HfZrN2 (space group P-6m2) (-2% biaxial strain in the (0001) plane) was studied in PBEsol, where its atomic volume equals 11.2 Å^3/atom.

FeRh4SnGe2 (space group Pbam) was studied in PBE, where its atomic volume equals 15.2 Å^3/atom.

Within WC, hexagonal copper(II) selenide is found to have an atomic volume of 20.1 Å^3/atom. In the lab, CuSe (P63/mmc) shows a volume of 19.31 Å³/atom (diffraction).

KGdCo2O6 (space group P4/mmm, no. 123) was studied in PBEsol, where its atomic volume equals 10.5 Å^3/atom.

Co2Ni3Si10 (space group I4/mmm) was studied in LAK, where its atomic volume equals 12.9 Å^3/atom.

ZrV2P12 (space group C2/c, no. 15) was studied in PBE, where its atomic volume equals 16.8 Å^3/atom.

Within Stillinger-Weber (force field), ordered Zn0.8Hg0.2S (space group I-4m2, no. 119) is found to have an atomic volume of 20.8 Å^3/atom.

Within PBEsol, Mo2RuCuAl8 (space group Pmm2, no. 25) ((001) in-plane biaxial strain of +1%) is found to have an atomic volume of 17.8 Å^3/atom.

Ti2FeAlO6 (space group Pmm2, no. 25) was studied in rev-vdW-DF2, where its atomic volume equals 11.2 Å^3/atom.

Mg3Zn5O8 (space group Cm) (-0.75% biaxial strain in the (100) plane) was studied in PBEsol, where its atomic volume equals 11.8 Å^3/atom.

Hf2Nb3CN4 (space group Immm) was studied in PBEsol, where its atomic volume equals 11.0 Å^3/atom.

HfZrN (space group Cmmm, no. 65) (at 4 GPa) was studied in PBEsol, where its atomic volume equals 15.1 Å^3/atom.

double perovskite Ca2TiSiO6 ((001) in-plane biaxial strain of +4.5%) was studied in r2SCAN, where its atomic volume equals 10.8 Å^3/atom. As measured, unstrained Ca2TiSiO6 (Fm-3m) has a volume of 10.17 Å³/atom (diffraction).

AlB5N3P3 (space group P3m1, no. 156) was studied in rev-vdW-DF2, where its atomic volume equals 11.0 Å^3/atom.

Within PBE, ε-Ag3Sn (space group Pmmn) is found to have an atomic volume of 19.3 Å^3/atom. In experiments on Ag3Sn (Pmmn), the volume is 18.49 Å³/atom (diffraction).

TaWRu3Co3 (space group P4mm, no. 99) ((001) in-plane biaxial strain of +0.75%) was studied in PBEsol, where its atomic volume equals 12.9 Å^3/atom.